According to B3PW91, rhombohedral HgGa4Sb4Te (R3m) (under uniaxial strain of -2% in the [11-20] direction) (remark: doubtful: differences from other cells or methods may come from unequal k-meshes, smearings or other settings) has a computed band gap of 0.73 eV. At the PET-OMat-S+D3(BJ) (machine-learned potential) level, trirutile-type MgBi2O6 (under uniaxial strain of +3% in the [001] direction) (remark: without LO-TO splitting) shows a highest zone-center phonon of 632 cm-1. At the rVV10 level, monoclinic palladium selenite (PdSeO3) (P21/m) ((001) biaxial strain, ε = -0.8%) shows a lowest optical phonon at the zone centre (negative if imaginary) of 97.05 cm⁻¹. At the PET-OMat-S (machine-learned potential) level, tetragonal MgCeSn (I4/mmm) (biaxially strained by +3% in the (100) plane, cell otherwise fixed) shows an energy relative to the unstrained cell of 15.86 meV/atom and a mean in-plane stress, positive in tension of 2.829 GPa. According to PBEsol, rhombohedral BAlN2 (R3m) has a volume of 8.2 Å³/atom. At the PET-OMat-S (machine-learned potential) level, tetragonal CaCdYZn (P4mm) shows an elastic constant C44 of 31.27 GPa, a Poisson's ratio (Hill average) of 0.246, a longitudinal speed of sound in a polycrystal of 3.896 km/s, a transverse speed of sound in a polycrystal of 2.263 km/s and an elastic Debye temperature of 253.7 K. According to rev-vdW-DF2, triclinic K4H4Te3S (P1) (remark: doubtful: it includes the strain energy of another functional's geometry) has a formation energy of -0.58 eV/atom. According to PBEsol, half-Heusler TiCoAs (under 8 GPa pressure) has a volume of 13.6 Å³/atom. At the r2SCAN+D3(BJ)-ATM level, Cd2Si2P3Bi (C2) (remark: doubtful) shows a mean electronic relative permittivity of 12.26 and a long-wavelength refractive index (mean over directions) of 3.501. According to HSE06, trigonal In5AlN5As (P3m1) (remark: doubtful: it includes the strain energy of another functional's geometry) has a formation energy of -0.06 eV/atom. According to HSE06, Cd4SSe2Te (R3m) has a computed band gap of 0.00 eV. According to r2SCAN, SrCu2O2 (I41/amd) has a computed band gap of 2.13 eV. When it is measured, the band gap is 3.34 eV (polycrystal, spectroscopic ellipsometry). At the MACE-MPA-0 (machine-learned potential) level, rhombohedral Mg3Ga2O6 (R3m) ((0001) biaxial strain, ε = -2.4%) shows an energy relative to the unstrained cell of 12.38 meV/atom and a mean in-plane stress, positive in tension of -7.476 GPa. According to GLLB-SC, Cs4Na2Li2TeSe3 (Fmm2) (at 4.5 GPa) has a computed band gap of 4.54 eV. At the PBEsol level, Ga2AlP2Sb (P3m1) shows a volume of 22.8 Å³/atom. According to r2SCAN, tetragonal Au2AgZn (P4/mmm) (under 8 GPa pressure) has a density of states within about 0.2 eV of the Fermi level of 0.250 states/eV per atom and a mean Fermi velocity of 12.56 10⁵ m/s. At the MS-PBEl level, tetragonal V3Cu2 (I4/mmm) (under 4 GPa pressure) shows a density of states within about 0.2 eV of the Fermi level of 0.702 states/eV per atom. According to PBEsol, rhombohedral CsCaN3O6 (R3) has a lowest optical phonon at the zone centre (negative if imaginary) of 64.40 cm⁻¹, a mean electronic relative permittivity of 2.653, a long-wavelength refractive index (mean over directions) of 1.629 and a birefringence (extraordinary less ordinary index) of 0.015. At the LDA+U level, trigonal Cr2S3Se (P3m1) (under 8 GPa pressure) shows a volume of 14.2 Å³/atom. At the PET-OMat-S (machine-learned potential) level, monoclinic CaAuInGa (C2/m) (under 4.5 GPa pressure) shows a lowest optical phonon at the zone centre (negative if imaginary) of 63.35 cm⁻¹. According to LDA, tetragonal Ta2Cu (I4/mmm) (in the unit cell of Ta2Pt) has a density of states within about 0.2 eV of the Fermi level of 0.798 states/eV per atom and a mean Fermi velocity of 4.515 10⁵ m/s. At the r2SCAN level, CrTiAs2 (P-3m1) shows a volume of 17.1 Å³/atom. According to r2SCAN, cubic NbW3 (Pm-3n) has a density of 16.03 g/cm³, a mean distance to the nearest neighbour of 2.631 Å, a lattice constant a of 5.111 Å, a mean distance from W to its 12 nearest neighbours of 2.943 Å and a mean distance from Nb to its 12 nearest neighbours of 2.857 Å. According to HSE06, orthorhombic Co4RuWSi4 (Cmmm) has a transverse speed of sound in a polycrystal of 2.473 km/s and an elastic Debye temperature of 364.3 K. According to rev-vdW-DF2, cubic Ge3Sb4 (Fd-3m) has a formation energy of 0.30 eV/atom. At the r2SCAN level, tetragonal InGa2Al2Sb5 (I-4m2) shows an electron effective mass of 0.06 m_e. At the r2SCAN+D3(BJ) level, AsOF (P-1) (at 2 GPa) shows a lowest optical phonon at the zone centre (negative if imaginary) of 97.30 cm⁻¹. At the r2SCAN level, rock-salt ScN (Fm-3m) (+3% biaxial strain in the (110) plane, other dimensions held) shows a mean distance to the nearest neighbour of 2.283 Å, a shortest distance from Sc to its first shell of neighbours of 2.283 Å and a longest distance from Sc to its first shell of neighbours of 2.317 Å. At the PET-MAD-S 1.6+D3(BJ) (machine-learned potential) level, In2Te5(I) (Cc) (remark: doubtful) shows a volume of 34.6 Å³/atom. Experiment gives In2Te5 (C2/c) a volume of 35.19 Å³/atom (diffraction). At the HSE06 level, tetragonal RuIn3 (P42/mnm) ((110) biaxial strain, ε = +1%) shows a computed smallest direct gap of 1.018 eV, an energy relative to the unstrained cell of 2.519 meV/atom and a mean in-plane stress, positive in tension of 1.790 GPa. According to PBEsol, FeNi3Al4 (P4/mmm) (-2.4% biaxial strain in the (100) plane) (remark: without LO-TO splitting) has a highest zone-center phonon of 396 cm-1. At the PBEsol level, orthorhombic ZrAsSe (Immm) shows a formation energy of -1.18 eV/atom.